First-principles data

Calculations on LuTiSi (space group P4/nmm) with r2SCAN yield a resistivity ρ at 300 K of 45 μΩ-cm.
Calculations on Nb$_2$Ru$_6$B (space group Fm-3m, No. 225) with r2SCAN yield a resistivity ρ at 300 K of 18 μΩ-cm.
Calculations on LuNi$_2$B$_2$C (lutetium nickel borocarbide) (space group I4/mmm, No. 139) with PBEsol yield a resistivity ρ at 300 K of 39 μΩ-cm. In the lab, it shows a resistivity of 47 μΩ cm (single crystal, 300 K).
Calculations on Mo$_2$SiGe$_3$ (space group Cm, No. 8) with PBEsol yield a resistivity ρ at 300 K of 26 μΩ-cm.
With r2SCAN, we obtain for YNi2Ga (space group R-3m) a resistivity ρ at 300 K of 14 μΩ-cm.
With PBEsol, we obtain for Au$_2$Cu (space group I4/mmm, No. 139) a resistivity ρ at 300 K of 3 μΩ-cm.
Calculations on V4SiC2P (space group P-6m2) with r2SCAN yield a resistivity ρ at 300 K of 31 μΩ-cm.
With r2SCAN, we obtain for Pt$_2$CuZn (space group Pmmm, No. 47) a resistivity ρ at 300 K of 4 μΩ-cm.
With PBEsol, we obtain for NbW$_3$Mo$_2$C$_3$ (space group P3m1, No. 156) a resistivity ρ at 300 K of 14 μΩ-cm.
With r2SCAN, we obtain for TiRhCu$_2$ (space group P4/mmm, No. 123) a resistivity ρ at 300 K of 42 μΩ-cm.
Calculations on HfVW2 (space group Cmmm) (on the lattice of NbVW2) with PBEsol yield a resistivity ρ at 300 K of 16 μΩ-cm.
Calculations on Rh$_2$CuAl$_4$ (space group P4/mmm, No. 123) with r2SCAN yield a resistivity ρ at 300 K of 13 μΩ-cm.
With r2SCAN, we obtain for ZrHfRu2 (space group P4/mmm) (on the lattice of ZrTaRu2) a resistivity ρ at 300 K of 6 μΩ-cm.
With PBEsol, we obtain for TaMoSi (space group Fmmm, No. 69) a resistivity ρ at 300 K of 53 μΩ-cm.
Calculations on Pd3Ag3Sn2 (space group P-6m2) with PBEsol yield a resistivity ρ at 300 K of 15 μΩ-cm.
Calculations on TaHfSi (space group Fmmm, No. 69) (in the TaNbSi lattice) with r2SCAN yield a resistivity ρ at 300 K of 22 μΩ-cm.